{"formula": "Cu2ZnSiTe2Se2", "sg": "C2", "xc": "Boltzmann equation in r²SCAN", "off-diagonal fraction κ_OD/κ_L at 300 K (BTE, r2SCAN) [%]": 1.44, "κ_ph anisotropy ratio (max/min, 300 K, r2SCAN-BTE)": 1.16, "smallest eigenvalue of the κ_L tensor at 300 K (r2SCAN-BTE) [W/m-K]": 5.20, "mean fractional phonon linewidth at T = 300 K from r²SCAN Boltzmann transport calculations [%]": 1.66, "Tr(κ_L)/3 at 300 K from DFT (r2SCAN) and the Boltzmann transport equation [W/m-K]": 5.73, "average lattice thermal conductivity at 300 K for a grain size of 20 nm (r2SCAN) [W/m-K]": 1.44}
{"formula": "Zn2Si2SbP3", "sg": "C2", "xc": "Boltzmann equation in r²SCAN", "off-diagonal fraction κ_OD/κ_L at 300 K (BTE, r2SCAN) [%]": 0.45, "κ_ph anisotropy ratio (max/min, 300 K, r2SCAN-BTE)": 1.24, "smallest eigenvalue of the κ_L tensor at 300 K (r2SCAN-BTE) [W/m-K]": 16.58, "mean fractional phonon linewidth at T = 300 K from r²SCAN Boltzmann transport calculations [%]": 0.88, "Tr(κ_L)/3 at 300 K from DFT (r2SCAN) and the Boltzmann transport equation [W/m-K]": 18.83}
{"formula": "Sc2WO6 (scandium tungsten oxide)", "sg": "P4_2/mnm", "xc": "Boltzmann equation in r²SCAN", "off-diagonal fraction κ_OD/κ_L at 300 K (BTE, r2SCAN) [%]": 6.18, "κ_ph anisotropy ratio (max/min, 300 K, r2SCAN-BTE)": 1.10, "smallest eigenvalue of the κ_L tensor at 300 K (r2SCAN-BTE) [W/m-K]": 9.48, "mean fractional phonon linewidth at T = 300 K from r²SCAN Boltzmann transport calculations [%]": 2.30, "Tr(κ_L)/3 at 300 K from DFT (r2SCAN) and the Boltzmann transport equation [W/m-K]": 10.13}
{"formula": "CaIn10O16 (calcium indium oxide)", "sg": "R3m", "xc": "Boltzmann equation in r²SCAN", "off-diagonal fraction κ_OD/κ_L at 300 K (BTE, r2SCAN) [%]": 9.64, "κ_ph anisotropy ratio (max/min, 300 K, r2SCAN-BTE)": 1.10, "smallest eigenvalue of the κ_L tensor at 300 K (r2SCAN-BTE) [W/m-K]": 5.32, "mean fractional phonon linewidth at T = 300 K from r²SCAN Boltzmann transport calculations [%]": 1.76, "Tr(κ_L)/3 at 300 K from DFT (r2SCAN) and the Boltzmann transport equation [W/m-K]": 5.69, "average lattice thermal conductivity at 300 K for a grain size of 20 nm (r2SCAN) [W/m-K]": 2.06}
{"formula": "Cd2ZnS3", "sg": "Imm2", "xc": "Boltzmann equation in r²SCAN", "off-diagonal fraction κ_OD/κ_L at 300 K (BTE, r2SCAN) [%]": 0.80, "κ_ph anisotropy ratio (max/min, 300 K, r2SCAN-BTE)": 1.18, "smallest eigenvalue of the κ_L tensor at 300 K (r2SCAN-BTE) [W/m-K]": 9.30, "mean fractional phonon linewidth at T = 300 K from r²SCAN Boltzmann transport calculations [%]": 1.01, "orientationally averaged κ_lat at 300 K from r2SCAN [W/m-K]": 10.15}
{"formula": "Ga4Al2O9 (gallium aluminum oxide)", "sg": "P-3c1", "xc": "Boltzmann equation in r²SCAN", "off-diagonal fraction κ_OD/κ_L at 300 K (BTE, r2SCAN) [%]": 5.98, "κ_ph anisotropy ratio (max/min, 300 K, r2SCAN-BTE)": 1.32, "smallest eigenvalue of the κ_L tensor at 300 K (r2SCAN-BTE) [W/m-K]": 11.34, "mean fractional phonon linewidth at T = 300 K from r²SCAN Boltzmann transport calculations [%]": 1.55, "orientationally averaged κ_lat at 300 K from r2SCAN [W/m-K]": 12.5}
{"formula": "ordered CdSiAs0.5P1.5", "sg": "C2", "xc": "Boltzmann equation in r²SCAN", "off-diagonal fraction κ_OD/κ_L at 300 K (BTE, r2SCAN) [%]": 0.74, "κ_ph anisotropy ratio (max/min, 300 K, r2SCAN-BTE)": 1.09, "smallest eigenvalue of the κ_L tensor at 300 K (r2SCAN-BTE) [W/m-K]": 9.61, "mean fractional phonon linewidth at T = 300 K from r²SCAN Boltzmann transport calculations [%]": 0.94, "orientationally averaged κ_lat at 300 K from r2SCAN [W/m-K]": 10.0}
{"formula": "SrMg2As2 (strontium magnesium arsenide)", "sg": "P-3m1", "xc": "Boltzmann equation in r²SCAN", "off-diagonal fraction κ_OD/κ_L at 300 K (BTE, r2SCAN) [%]": 0.85, "κ_ph anisotropy ratio (max/min, 300 K, r2SCAN-BTE)": 1.09, "smallest eigenvalue of the κ_L tensor at 300 K (r2SCAN-BTE) [W/m-K]": 7.64, "mean fractional phonon linewidth at T = 300 K from r²SCAN Boltzmann transport calculations [%]": 0.92, "Tr(κ_L)/3 at 300 K from DFT (r2SCAN) and the Boltzmann transport equation [W/m-K]": 8.08, "average lattice thermal conductivity at 300 K for a grain size of 20 nm (r2SCAN) [W/m-K]": 3}
{"formula": "Sc3AlO6 (scandium aluminum oxide)", "sg": "Cmc2_1", "xc": "Boltzmann equation in r²SCAN", "off-diagonal fraction κ_OD/κ_L at 300 K (BTE, r2SCAN) [%]": 17.43, "lattice thermal conductivity anisotropy κ_max/κ_min at 300 K (r2SCAN)": 1.78, "lattice thermal conductivity along the least conductive direction at 300 K (r2SCAN) [W/m-K]": 3.24, "mean fractional phonon linewidth ⟨Γ/ω⟩ at T = 300 K from r²SCAN [%]": 2.4, "Tr(κ_L)/3 at 300 K from DFT (r2SCAN) and the Boltzmann transport equation [W/m-K]": 4.55}
{"formula": "cubic boron arsenide", "sg": "F-43m", "experiment": "thermal conductivity 1320 W/(m K) (295 K)", "xc": "Boltzmann equation in r²SCAN", "off-diagonal fraction κ_OD/κ_L at 300 K (BTE, r2SCAN) [%]": 0.04, "κ_ph anisotropy ratio (max/min, 300 K, r2SCAN-BTE)": 1.00, "smallest eigenvalue of the κ_L tensor at 300 K (r2SCAN-BTE) [W/m-K]": 1408.43, "mean fractional phonon linewidth at T = 300 K from r²SCAN Boltzmann transport calculations [%]": 0.03, "orientationally averaged κ_lat at 300 K from r2SCAN [W/m-K]": 1408.0}
{"formula": "La2InO2", "sg": "I4/mmm", "xc": "Boltzmann equation in r²SCAN", "off-diagonal fraction κ_OD/κ_L at 300 K (BTE, r2SCAN) [%]": 2.39, "mean fractional phonon linewidth at T = 300 K from r²SCAN Boltzmann transport calculations [%]": 2.61}
{"formula": "Ca3BN3", "sg": "P4/mmm", "xc": "Boltzmann equation in r²SCAN", "off-diagonal fraction κ_OD/κ_L at 300 K (BTE, r2SCAN) [%]": 2.07, "κ_ph anisotropy ratio (max/min, 300 K, r2SCAN-BTE)": 2.65, "lattice thermal conductivity along the least conductive direction at 300 K (r2SCAN) [W/m-K]": 4.99, "mean fractional phonon linewidth at T = 300 K from r²SCAN Boltzmann transport calculations [%]": 1.55, "Tr(κ_L)/3 at 300 K from DFT (r2SCAN) and the Boltzmann transport equation [W/m-K]": 10.46}
{"formula": "B3 magnesium sulfide", "xc": "Boltzmann equation in r²SCAN+rVV10", "off-diagonal fraction κ_OD/κ_L at 300 K (BTE, r2SCAN) [%]": 0.00, "κ_ph anisotropy ratio (max/min, 300 K, r2SCAN-BTE)": 1.00, "smallest eigenvalue of the κ_L tensor at 300 K (r2SCAN-BTE) [W/m-K]": 41.91, "mean fractional phonon linewidth at T = 300 K from r²SCAN Boltzmann transport calculations [%]": 0.70, "r²SCAN+rVV10 κ_l,avg at T = 300 K [W/m-K]": 41.91}
{"formula": "SrMg2P2 (strontium magnesium phosphide)", "sg": "P-3m1", "xc": "Boltzmann equation in r²SCAN+rVV10", "off-diagonal fraction κ_OD/κ_L at 300 K (BTE, r2SCAN) [%]": 0.96, "lattice thermal conductivity anisotropy κ_max/κ_min at 300 K (dispersion-corrected r2SCAN)": 1.24, "minimum over directions of the lattice thermal conductivity (LTC) at 300 K using r²SCAN with a dispersion correction [W/m-K]": 6.77, "average frequency-normalised phonon broadening at 300 K from r2SCAN including dispersion interactions [%]": 1.1, "Tr(κ_L)/3 at 300 K from DFT (r2SCAN) and the Boltzmann transport equation [W/m-K]": 7.86}
{"formula": "MgCdSn2P4", "sg": "I-4", "xc": "Boltzmann equation in r²SCAN", "off-diagonal fraction κ_OD/κ_L at 300 K (BTE, r2SCAN) [%]": 0.32, "κ_ph anisotropy ratio (max/min, 300 K, r2SCAN-BTE)": 1.02, "smallest eigenvalue of the κ_L tensor at 300 K (r2SCAN-BTE) [W/m-K]": 15.29, "mean fractional phonon linewidth at T = 300 K from r²SCAN Boltzmann transport calculations [%]": 0.59, "orientationally averaged κ_lat at 300 K from r2SCAN [W/m-K]": 15.41}
{"formula": "AgCuCdSiSe4", "sg": "I-4", "xc": "Boltzmann equation in r²SCAN", "off-diagonal fraction κ_OD/κ_L at 300 K (BTE, r2SCAN) [%]": 9.58, "κ_ph anisotropy ratio (max/min, 300 K, r2SCAN-BTE)": 1.24, "smallest eigenvalue of the κ_L tensor at 300 K (r2SCAN-BTE) [W/m-K]": 1.01, "mean fractional phonon linewidth at T = 300 K from r²SCAN Boltzmann transport calculations [%]": 4.28, "orientationally averaged κ_lat at 300 K from r2SCAN [W/m-K]": 1.17}
{"formula": "MgBe2N2 (magnesium beryllium nitride)", "sg": "P-3m1", "xc": "Boltzmann equation in r²SCAN", "off-diagonal fraction κ_OD/κ_L at 300 K (BTE, r2SCAN) [%]": 0.69, "κ_ph anisotropy ratio (max/min, 300 K, r2SCAN-BTE)": 1.72, "smallest eigenvalue of the κ_L tensor at 300 K (r2SCAN-BTE) [W/m-K]": 27.34, "mean fractional phonon linewidth ⟨Γ/ω⟩ at T = 300 K from r²SCAN [%]": 0.7, "orientationally averaged κ_lat at 300 K from r2SCAN [W/m-K]": 40.47}
{"formula": "ZnBeTe2 (zinc beryllium telluride)", "sg": "P-4m2", "xc": "Boltzmann equation in r²SCAN+rVV10", "off-diagonal fraction κ_OD/κ_L at 300 K (BTE, r2SCAN) [%]": 0.19, "κ_ph anisotropy ratio (max/min, 300 K, r2SCAN-BTE)": 1.20, "smallest eigenvalue of the κ_L tensor at 300 K (r2SCAN-BTE) [W/m-K]": 18.86, "mean fractional phonon linewidth at T = 300 K from r²SCAN Boltzmann transport calculations [%]": 0.50, "r²SCAN+rVV10 κ_l,avg at T = 300 K [W/m-K]": 21.4}
{"formula": "Mg3MoN4", "sg": "Pmn21", "xc": "Boltzmann equation in r²SCAN", "off-diagonal fraction κ_OD/κ_L at 300 K (BTE, r2SCAN) [%]": 0.69, "κ_ph anisotropy ratio (max/min, 300 K, r2SCAN-BTE)": 1.28, "smallest eigenvalue of the κ_L tensor at 300 K (r2SCAN-BTE) [W/m-K]": 33.60, "mean fractional phonon linewidth at T = 300 K from r²SCAN Boltzmann transport calculations [%]": 0.66, "orientationally averaged κ_lat at 300 K from r2SCAN [W/m-K]": 39.18}
{"formula": "AgCd2GaSe4 (silver cadmium gallium selenide)", "sg": "Cm", "xc": "Boltzmann equation in r²SCAN+rVV10", "off-diagonal fraction κ_OD/κ_L at 300 K (BTE, r2SCAN) [%]": 13.00, "κ_ph anisotropy ratio (max/min, 300 K, r2SCAN-BTE)": 1.55, "smallest eigenvalue of the κ_L tensor at 300 K (r2SCAN-BTE) [W/m-K]": 0.66, "mean fractional phonon linewidth at T = 300 K from r²SCAN Boltzmann transport calculations [%]": 5.10, "Tr(κ_L)/3 at 300 K from DFT (r2SCAN) and the Boltzmann transport equation [W/m-K]": 0.83, "orientationally averaged lattice contribution to the thermal conductivity for a crystallite size of 20 nm at 300 K (vdW-corrected r2SCAN) [W/m-K]": 0.549}
{"formula": "Ag2InGaO4", "sg": "P-3m1", "xc": "Boltzmann equation in r²SCAN", "off-diagonal fraction κ_OD/κ_L at 300 K (BTE, r2SCAN) [%]": 2.21, "κ_ph anisotropy ratio (max/min, 300 K, r2SCAN-BTE)": 1.59, "smallest eigenvalue of the κ_L tensor at 300 K (r2SCAN-BTE) [W/m-K]": 11.18, "mean fractional phonon linewidth at T = 300 K from r²SCAN Boltzmann transport calculations [%]": 2.40, "orientationally averaged κ_lat at 300 K from r2SCAN [W/m-K]": 13.4}
{"formula": "chalcopyrite copper gallium telluride", "experiment": "thermal conductivity 7.4 W/(m K) (300 K)", "xc": "Boltzmann equation in r²SCAN", "off-diagonal fraction κ_OD/κ_L at 300 K (BTE, r2SCAN) [%]": 1.30, "κ_ph anisotropy ratio (max/min, 300 K, r2SCAN-BTE)": 1.00, "smallest eigenvalue of the κ_L tensor at 300 K (r2SCAN-BTE) [W/m-K]": 11.82, "mean fractional phonon linewidth at T = 300 K from r²SCAN Boltzmann transport calculations [%]": 1.01, "orientationally averaged κ_lat at 300 K from r2SCAN [W/m-K]": 11.85}
{"formula": "Hf2AlN MAX phase", "sg": "P6_3/mmc", "xc": "Boltzmann equation in r²SCAN+rVV10", "off-diagonal fraction κ_OD/κ_L at 300 K (BTE, r2SCAN) [%]": 0.24, "mean fractional phonon linewidth at T = 300 K from r²SCAN Boltzmann transport calculations [%]": 0.61}
{"formula": "baddeleyite-type niobium oxynitride", "sg": "P2_1/c", "xc": "Boltzmann equation in r²SCAN", "off-diagonal fraction κ_OD/κ_L at 300 K (BTE, r2SCAN) [%]": 1.98, "κ_ph anisotropy ratio (max/min, 300 K, r2SCAN-BTE)": 1.09, "smallest eigenvalue of the κ_L tensor at 300 K (r2SCAN-BTE) [W/m-K]": 18.84, "mean fractional phonon linewidth at T = 300 K from r²SCAN Boltzmann transport calculations [%]": 1.02, "orientationally averaged κ_lat at 300 K from r2SCAN [W/m-K]": 19.7}